Calculated properties

Formula & Space group & System & measured & Functional & Remark & Result \\
\hline
HgSe$_3$Zn$_2$ & Cc, #9 & - & - & Stillinger-Weber (force field) & - & K$_0$ 61 GPa \\
BaMg$_2$O$_8$P$_2$ & P-3, #147 & - & - & DFT (PBEsol) & doubtful & direction-averaged hole mass m$_h$ (harmonic mean) 6.090 m₀ \\
InS$_2$Se & P1, #1 & - & - & HSE06+D3(BJ) & - & calculated band gap 1.64 eV \\
ε-triiron nitride & - & - & ordered moment = 2 μB (powder, for Fe, SQUID magnetometry) & HSE06 hybrid DFT & - & mean density of states in a window of roughly ±0.2 eV centred on E$_F$ 0.286 states/eV per atom; near-E$_F$ spin polarization -45.12 %; max. atomic spin moment m$_s$ 3.268 μB \\
CdO$_6$TeTi & P312, #149 & - & - & r2SCAN+rVV10 & - & effective mass of electrons 0.51 m₀ \\
CGe$_4$Si$_5$ & R3m, #160 & -3% [0001] uniaxial strain & - & SevenNet-l3i5 (machine-learned potential) & - & V/N 19.4 Å³ per atom \\
α′-Ag$_3$In & Pm-3m, #221 & applied [001]–[110] shear of +2.25% & - & HISS & - & calculated band gap 0.00 eV \\
C$_2$NbTa$_2$ & R-3m, #166 & - & - & r2SCAN+SOC & - & E$_{form}$ -0.74 eV per atom \\
Pt$_3$Rb$_2$Te$_4$ & Fmmm, #69 & - & - & DFT (PBEsol) & - & V/N 31.0 Å³ per atom \\
V5Pd & Cmmm & at 3 GPa & - & DFT (PBEsol) & - & lowest Γ-point phonon frequency excluding acoustic modes (imaginary reported as negative) 144.0 cm^-1 \\
AgScSnS4 & Imma & - & - & r2SCAN meta-GGA & doubtful & κ$_l$,avg (300 K) 2.195 W/mK \\
ScHf2B6 & P6/mmm & - & - & DFT-LDA & - & E$_{form}$ -1.06 eV per atom \\
Al$_2$Li$_2$S$_3$Se & C2, #5 & - & - & PET-OMat-S+D3(BJ) (machine-learned potential) & - & K$_0$ 49 GPa \\
brownmillerite dicalcium aluminate & - & - & a = 14.469 Å (powder, Rietveld refinement, on the paper's own axes), density = 3.481 g/cm³ (X-ray density) & r2SCAN meta-GGA & - & cell parameter a 14.37 Å; b-axis lattice constant 5.404 Å; lattice constant c 5.228 Å; D$_{calc}$ 3.502 g/cm3; avg. NN distance r$_{NN}$ 1.922 Å; average nearest-neighbor distance around Al (CN = 4) 1.826 Å \\
AuZr$_4$ & I4/mmm, #139 & - & - & DFT-LDA & doubtful: it includes the strain energy of another functional's geometry & E$_{form}$ -0.24 eV per atom \\
Cd4SSeTe2 & P3m1 & - & - & HSE12 & - & V/N 31.0 Å³ per atom \\
MgLaNS & P4/mmm & - & - & r2SCAN meta-GGA & without LO-TO splitting & highest Γ-point phonon frequency 294 cm^-1 \\
AsCaLaS & R3m, #160 & - & - & r2SCAN+D3(BJ) & - & lowest Γ-point phonon frequency excluding acoustic modes (imaginary reported as negative) 119.5 cm^-1 \\
BaBi2S4 & R-3m & - & - & rVV10 & without LO-TO splitting & highest Γ-point phonon frequency 252 cm^-1 \\
Cu2ZnGeTe4 & I-42m & -0.75% uniaxial strain along [100] & - & DFT (PBEsol) & - & calculated band gap 0.00 eV \\
Ir4BiSb3P4 & P1 & - & - & PET-OMat-S (machine-learned potential) & - & V/N 19.3 Å³ per atom \\
NbO$_5$V & P2$_1$/m, #11 & - & - & SCAN+rVV10 & doubtful: the cell isn't fully relaxed & E$_{form}$ -2.71 eV per atom \\
Mn$_2$NbTa$_3$ & Fmm2, #42 & - & - & HSE06 hybrid DFT & doubtful: it relaxed to a cell whose proportions differ from the given one's by over 8% & calculated band gap 0.00 eV \\
PdPtScSn & F-43m, #216 & - & - & r2SCAN meta-GGA & - & E$_{form}$ -0.96 eV per atom \\